- K3LuV2O8 (space group P-3m1): HSE06+BSE (remark: doubtful) ground-state direct-exciton binding energy 2.147 eV, E_opt (first bright exciton) 3.604 eV, n(589 nm) with excitonic effects 1.900
- orthorhombic As3Sb3Sn2 (space group Fmm2, orthorhombic): PBEsol (remark: doubtful: the cell and its end members may not have kept one structure) enthalpy of mixing ΔH_mix from the Pmm2 end members SnSb3 and SnAs3 -9.039 meV atom⁻¹
- Ag (space group Fm-3m), -2% uniaxial strain along [110]: PET-MAD-S 1.6 (machine-learned potential) mean atomic volume 17 Å³/atom; vs measured: unstrained Ag (Fm-3m): volume = 17.05 Å³/atom (293 K, diffraction)
- ZnPInS4 (space group Imma): r²SCAN formation energy per atom -0.5 eV/atom
- hcp Mg (space group P63/mmc), -1.2% uniaxial strain along [11-20]: r²SCAN λep 0.225, electronic mean free path ℓ at 300 K 27.03 nm; vs measured: unstrained Mg (hcp, P63/mmc): electron–phonon coupling constant = 0.29 (tunnelling, proximity tunnel effect)
- tetragonal GeIr3 (space group I4/mcm, tetragonal): HSE06 mean atomic volume 14 Å³/atom
- rhombohedral GaN4Sc3 (space group R-3m, rhombohedral): PBEsol calculated energy gap 0.4 eV
- rhombohedral Al4As2NP (space group R3m, rhombohedral): LDA Hill shear modulus 36.44 GPa, modulus of elasticity (Hill average) 96.25 GPa, single-crystal elastic constant C11 130.5 GPa, single-crystal elastic constant C12 75.86 GPa, single-crystal elastic constant C13 50.16 GPa, single-crystal elastic constant C33 195.3 GPa
- tetragonal Ag2RhTi (space group I4/mmm, tetragonal), at p = 4.5 GPa: r²SCAN mean atomic volume 15 Å³/atom
- Tl2ICl (space group Amm2), +0.5% biaxial strain in the (001) plane: rVV10 (remark: doubtful) largest Tl–ligand distance in the first coordination shell 3.823 angstrom
- orthorhombic SSe2TeZn4 (space group Pmm2, orthorhombic): PBEsol mean atomic volume 23 Å³/atom
- cubic germanium diphosphide (GeP2) (space group Pa-3, cubic): vdW-DF3-opt2 lowest zone-center optical phonon frequency (negative if imaginary) 86.68 cm^-1
- tetragonal CuNi2Sn (space group P4/mmm, tetragonal): vdW-DF2 mean atomic volume 15 Å³/atom; vs measured: CuNi2Sn (Fm-3m): volume = 13.05 Å³/atom (diffraction)
- orthorhombic NbRu3Ta2Ti3V3 (space group Cmm2, orthorhombic): PBEsol mean atomic volume 15 Å³/atom
- hexagonal AgZnZr (space group P-6m2, hexagonal): r²SCAN ⟨vF⟩ 4.208 10⁵ m/s, orientationally averaged unscreened plasma frequency 4.604 eV, intraband plasma frequency ωp (E ∥ ab) 2.888 eV, c-axis Drude plasma frequency 6.850 eV, mean ρ0 × λ over crystal directions 12.34 10⁻¹⁶ Ω m², in-plane ρλ product 25.60 10⁻¹⁶ Ω m²
- 2H-carborundum, starting prototype: wurtzite: GFN1-xTB (tight binding) calculated energy gap 2.7 eV; vs measured: band gap = 3.2 eV (2H)
- tetragonal lithium zinc phosphide (LiZnP) (space group P4/nmm, tetragonal): PET-OMat-S (machine-learned potential) K0 50 GPa
- orthorhombic AsB4P2Sb (space group Pmm2, orthorhombic): GFN1-xTB (tight binding) K0 147 GPa
- monoclinic AuGaO8Se2 (space group C2/m, monoclinic): HSE12s electron effective mass m* 0.47 mₑ
- rhombohedral AlAs2Ga3P2 (space group R3m, rhombohedral): PBEsol (remark: doubtful) static relative permittivity 13
- monoclinic Br4Ca3PbTe2 (space group Pm, monoclinic): r²SCAN (remark: doubtful: it includes the strain energy of another functional's geometry) enthalpy of mixing ΔH_mix from the R-3m end members Pb2TeBr2 and Ca2TeBr2 -0.672 meV atom⁻¹
- D019 Fe3Ga (space group P63/mmc), -0.8% uniaxial strain along [0001]: r2SCAN+SOC calculated energy gap 0.0 eV
- B2 PdAl (space group Pm-3m): SG4 (remark: without LO-TO splitting) highest optical phonon frequency at Γ 243 cm^-1
- Mg3BN3 (space group P4/mmm): r2SCAN0 calculated minimum direct band gap 2.533 eV
- TiSe2 (space group Pbcn), -0.8% biaxial strain in the (001) plane: PET-OMAD-S (machine-learned potential) strain energy 1.044 meV atom⁻¹, average in-plane stress (tensile positive) -1.033 GPa
- monoclinic Bi4SSeTe4 (space group P2/m, monoclinic): optB86b-vdW mean atomic volume 32 Å³/atom
- tetragonal GaNbY (space group P4/nmm, tetragonal), same cell size and shape as YNbSi: r²SCAN mean distance to the closest neighbouring atom 2.841 angstrom, mean Ga-site bond distance (CN = 9) 2.893 angstrom
- Zr2InN (space group P63/mmc), +0.75% biaxial strain in the (0001) plane: WC calculated energy gap 0.0 eV
- monoclinic Be4KLi2NaP3Sb (space group Cm, monoclinic): mBEEF (remark: doubtful: it includes the strain energy of another functional's geometry) enthalpy of mixing ΔH_mix from the C2/m end members KNaLi2Be4P4 and KNaLi2Be4Sb4 33.66 meV atom⁻¹
- cubic Rh7Ti (space group Fm-3m, cubic), +3% biaxial strain in (001), no Poisson relaxation: HSE06 (remark: without LO-TO splitting) highest optical phonon frequency at Γ 227 cm^-1
- tetragonal Ir2Sc3Zn (space group P4/mmm, tetragonal): HSE06 (remark: without LO-TO splitting) highest optical phonon frequency at Γ 339 cm^-1
- rhombohedral CInZr2 (space group R3m, rhombohedral), same cell size and shape as Nb2InC: PBEsol in-plane ρλ product 13.73 10⁻¹⁶ Ω m², ρλ along the c-axis 82.88 10⁻¹⁶ Ω m²